Compound & Space group & System & Theory & Remark & Result & lab value \\
\hline
GaP & R-3m & (11-20)-oriented surface, 7.8 Å slab & PBE0@PBE & - & theoretical smallest direct gap 2.293 eV & bulk GaP (zincblende, F-43m): smallest direct gap = 2.78 eV (300 K) \\
WGeSi & Cm & neutral Ge vacancy (next to 2 Ge, 3 Si and 5 W), 36-atom cell & GGA-PBEsol & - & density of states within about 0.4 eV of the Fermi level 0.305 states/eV per atom & - \\
ThSi2-type BaGe$_2$ & - & (110)-oriented surface, 10.0 Å slab & GGA-PBEsol & - & work function 3.24 eV & - \\
CsCl-type ScAl & - & (110)-oriented surface, 16.6 Å slab & r2SCAN meta-GGA & doubtful: it includes the strain energy of another functional's geometry & surface energy 1.37 J/m2 & - \\
K$_3$Cl$_2$Br & Immm & (001)-oriented surface, 6.9 Å slab & PBE+D3 & doubtful: it includes the strain energy of another functional's geometry & surface energy 0.39 J/m2 & - \\
ordered PbSe$_{0.2}$Te$_{0.8}$ & I4/mmm & neutral point defect $\mathrm{V_{Te}}$ (site 1 of 2), 30-atom supercell & AM05 & - & theoretical gap between filled and empty levels 0.000 eV & - \\
TaNbAsP & Imm2 & (010) surface, 10.2 Å film & GGA-PBE & - & work function 4.59 eV & - \\
ordered BiSbS$_{0.5}$Te$_{2.5}$ & P-1 & neutral point defect $\mathrm{S_{Sb}}$, supercell size: 30 atoms, reference: pure elements & DFT-LDA & doubtful: it includes the strain energy of another functional's geometry & formation energy 1.34 eV & - \\
VFeCoSi & F-43m & - & GGA-PBE & - & net magnetic moment 0.49 μB/atom & VFeCoSi (alloy, Fm-3m): saturation moment per atom = 0.525 μB (film, 10 K, saturation magnetisation) \\
chalcopyrite AgGaTe$_2$ & - & - & HSE06@PBE & - & theoretical band gap 1.11 eV & band gap = 1.32 eV (chalcopyrite, 300 K) \\
CaZnO$_2$ & P3m1 & point defect $\mathrm{Ag_{Ca}}$ (site 1 of 3), sublattice concentration 1/12 & GGA-PBEsol & - & net spin moment of the cell 1 μB; largest spin moment on one atom 0.297 μB & - \\
ordered Cd$_{0.25}$Mg$_{0.5}$Zn$_{0.25}$O & Amm2 & - & GGA-PBEsol & - & bulk modulus 112 GPa & - \\